Computed values

When HfSSe (P3m1) is calculated with PET-OMAD-S+D3(BJ) (machine-learned potential) (remark: without LO-TO splitting), the highest Γ-point phonon frequency is 308 1/cm.

We ran DFT (PBEsol) on chalcopyrite AlLiTe<sub>2</sub> and found that its crystallographic density D<sub>x</sub> is 4.074 g/cm^3, its average nearest-neighbor distance is 2.650 angstrom, its lattice parameter a is 6.334 angstrom, its unit cell dimension c is 11.75 angstrom and its ⟨d⟩ from the Al site to its 4 NNs is 2.621 angstrom. As measured, it has a = 6.351, c = 11.691 Å.

When TaLi<sub>2</sub>AsO<sub>6</sub> (P4/m) is calculated with GW (G₀W₀@PBE), the computed E<sub>gap</sub> is 2.27 eV.

When GeSiO<sub>4</sub> (Cmmm) is calculated with rigid-ion Morse (force field) (remark: without LO-TO splitting), the highest Γ-point phonon frequency is 1003 1/cm.

When beta-quartz SiO<sub>2</sub> is calculated with DFT-LDA, the computed E<sub>gap</sub> is 5.67 eV. Measurements on SiO2 (phase not stated) find a band gap of 9.0 eV (300 K).

When orthorhombic ZnSiN<sub>2</sub> (Pna2<sub>1</sub>) is calculated with DFT (PBEsol), the maximum distance from N to its first-shell neighbors is 1.756 angstrom.

When Y2In2AlN5 (Imm2) is calculated with DFT (PBE), the electron band mass is 0.19 mₑ.

When Mo<sub>3</sub>TiN<sub>4</sub> (P2/m) (-2.4% (100) biaxial strain, out-of-plane dimension fixed) is calculated with DFT (PBEsol), the computed E<sub>gap</sub> is 0.00 eV.

When SnTlLiSb<sub>2</sub> (P-4m2) is calculated with MACE-MPA-0 (machine-learned potential) (remark: without LO-TO splitting), the highest Γ-point phonon frequency is 267 1/cm.

We ran PET-OMat-S (machine-learned potential) on a two-dimensional structure of SnVSe<sub>4</sub> (in-plane ε<sub>xx</sub> = ε<sub>yy</sub> = +1.5%) and found that its strain energy is 3.692 meV/atom and its average in-plane stress (tensile positive) is 0.956 N/m.

We ran r2SCAN meta-GGA on Hf<sub>2</sub>CaSrO<sub>6</sub> (P4/mmm) (remark: doubtful: it includes the strain energy of another functional's geometry) and found that its ΔH<sub>f</sub> is -3.65 eV per atom.

We ran DFT-LDA on BN (Fmm2) (-3% uniaxial strain parallel to [010]) and found that its electron band mass is 0.45 mₑ.